compound	symmetry	case	theory	remark	maximum zone-center phonon frequency (no LO-TO splitting) [cm⁻¹]	observed
HfS3	P2_1/m	+3% strain applied along the [100] axis	rVV10	without LO-TO splitting	493	unstrained HfS3 (P21/m): highest zone-centre phonon = 527 cm⁻¹ (298 K, Ag mode, Raman)
Ag2BC2	I4/mmm	fixed Mg2BC2 cell	PET-OMat-S (machine-learned potential)	without LO-TO splitting	1606	-
Sc2AgSn	Fm-3m	-	PBEsol	without LO-TO splitting	212	-
NaGaBr3	C2/m	-	r²SCAN	without LO-TO splitting	314	-
Cu2InAlS2Se2	C2	-	r²SCAN	without LO-TO splitting	410	-
HfTeSe2S2	P-1	-	r2SCAN+D3(BJ)	without LO-TO splitting	301	-
LaBr2	R3m	-	HSE06+D3(BJ)	without LO-TO splitting	193	-
Sc3As2	R-3m	-	PBEsol	without LO-TO splitting	263	-
Cd5SeTe4	I-4	-	r²SCAN	without LO-TO splitting	171	-
Ge3C	P-4m2	-	PET-OMAD-S (machine-learned potential)	without LO-TO splitting	566	-
ZrTe	P4/nmm	(001) in-plane biaxial strain of +2.4%	PET-OMAD-S+D3(BJ) (machine-learned potential)	without LO-TO splitting	189	-
NaLiAu2F8	C2/m	biaxially strained by +3.6% in the (001) plane, cell otherwise fixed	r²SCAN	without LO-TO splitting	589	-
chalcostibite CuSbS2	Pnma	-	PBEsol	without LO-TO splitting	343	CuSbS2 (chalcostibite, Pnma): highest zone-centre phonon = 335 cm⁻¹ (film, Raman)
Cl	P2_1/c	-	r2SCAN+D3(BJ)	without LO-TO splitting	489	Cl (Cmce): highest zone-centre phonon = 539 cm⁻¹ (Raman spectroscopy)
LiTlCl2	Cmcm	biaxially strained by +3% in the (010) plane, cell otherwise fixed	r²SCAN	without LO-TO splitting	343	-
MnTiF6	R-3	-	r²SCAN	without LO-TO splitting	611	-